- Ba1 Ga1 Mg14 in Amm2, biaxially strained by +0.5% in the (010) plane: PET-OMat-S (machine-learned potential) atomic volume 25 Å³/atom
- tellurium (Te) in Pm-3m: DFT (PBEsol) atomic volume 31 Å³/atom [experiment: Te (P3121): volume = 33.94 Å³/atom (diffraction)]
- Al2 Co1 Ni1 in P4/mmm, biaxially strained by +1% in the (001) plane: PET-OMat-S (machine-learned potential) atomic volume 12 Å³/atom
- rock-salt cesium chloride in Fm-3m: DFT (PBEsol) atomic volume 41 Å³/atom [experiment: volume = 43.24 Å³/atom (diffraction)]
- Al1 Ga3 N4 in Pm: GFN1-xTB (tight binding) atomic volume 13 Å³/atom
- Ca3In in Fm-3m, +1% biaxial strain in the (001) plane: MACE-MPA-0 (machine-learned potential) atomic volume 32 Å³/atom
- cubic perovskite potassium bismuthate in Pm-3m: BLYP atomic volume 17 Å³/atom
- Cd1 O2 Zn1 in P3m1: DFT (PBE) atomic volume 14 Å³/atom
- L12-ordered CoPd3: BLYP atomic volume 15 Å³/atom
- GaVO4 in Pmc21, -2% biaxial strain in the (001) plane: PET-MAD-S 1.6 (machine-learned potential) atomic volume 11 Å³/atom
- Ir1 Pt1 Ta1 W1 in Pmm2, at p = 12 GPa: DFT (PBEsol) atomic volume 15 Å³/atom
- Pt1 S4 Sn1 in P3m1: PBE+D3(BJ) atomic volume 20 Å³/atom